According to DFT-HSE06, Li2Nb4O11 (space group C2/c) has a mean atomic volume of 12 Å^3/atom.
At the DFT-r2SCAN level, Y3ThCu8 (space group #25) shows a mean atomic volume of 18 Å^3/atom.
At the DFT-HSE06 level, Sn6SiO8 (space group #216) shows a mean atomic volume of 19 Å^3/atom. Measurements on Sn6SiO8 (P63mc) find a volume of 18.77 Å³/atom (diffraction).
At the DFT-r2SCAN level, Rh5Al3 (space group Cmmm) shows a mean atomic volume of 14 Å^3/atom.
According to r2SCAN+rVV10, Ga2GeSe2Br2 (space group #166) has a mean atomic volume of 26 Å^3/atom.
According to DFT-HSE06, ScRhO3 (space group #148) has a mean atomic volume of 11 Å^3/atom.
At the r2SCAN+rVV10 level, Sc31As10S30 (space group #2) shows a mean atomic volume of 21 Å^3/atom.
At the DFT-r2SCAN level, Sc2Zr3Hg4B8 (space group #166) shows a mean atomic volume of 14 Å^3/atom.
At the r2SCAN+U level, CaFeHfSb2(PO4)6 (space group R3) shows a mean atomic volume of 13 Å^3/atom.
According to DFT-r2SCAN, calcium thioaluminate (space group #97) has a mean atomic volume of 22 Å^3/atom.
At the DFT-r2SCAN level, YRh3O6 (space group C2/m) shows a mean atomic volume of 12 Å^3/atom.
At the DFT-r2SCAN level, ReMnCo2 (space group Cmcm) shows a mean atomic volume of 12 Å^3/atom.
According to DFT-r2SCAN, Tl2Ni3Fe3Te6 (space group P-6) has a mean atomic volume of 24 Å^3/atom.
At the r2SCAN+U+rVV10 level, NaCo3O6 (space group C2/m) shows a mean atomic volume of 11 Å^3/atom.
According to DFT-r2SCAN, NdCo4B (space group #191) has a mean atomic volume of 13 Å^3/atom. Measurements on NdCo4B (P6/mmm) find a volume of 12.84 Å³/atom (diffraction).
According to DFT-HSE06, SbB3O6 (space group #146) has a mean atomic volume of 13 Å^3/atom.
According to DFT-r2SCAN, SrMgSi4O10 (space group P4/ncc) has a mean atomic volume of 14 Å^3/atom.
At the DFT-r2SCAN level, TlAuSe (space group #63) shows a mean atomic volume of 30 Å^3/atom.
At the r2SCAN+rVV10 level, KBa2PCl2 (space group #194) shows a mean atomic volume of 34 Å^3/atom.
At the DFT-r2SCAN level, HZO (space group #4) shows a mean atomic volume of 11 Å^3/atom.
At the r2SCAN+rVV10 level, Ge2P2S6 (space group #148) shows a mean atomic volume of 22 Å^3/atom.
According to DFT-r2SCAN, Sn3GeO8 (space group #113) has a mean atomic volume of 11 Å^3/atom.
According to DFT-r2SCAN, TmCo4Sn6 (space group I-42m) has a mean atomic volume of 19 Å^3/atom.
At the DFT-r2SCAN level, Sr3Mg4Si4 (space group I4/mmm) shows a mean atomic volume of 24 Å^3/atom.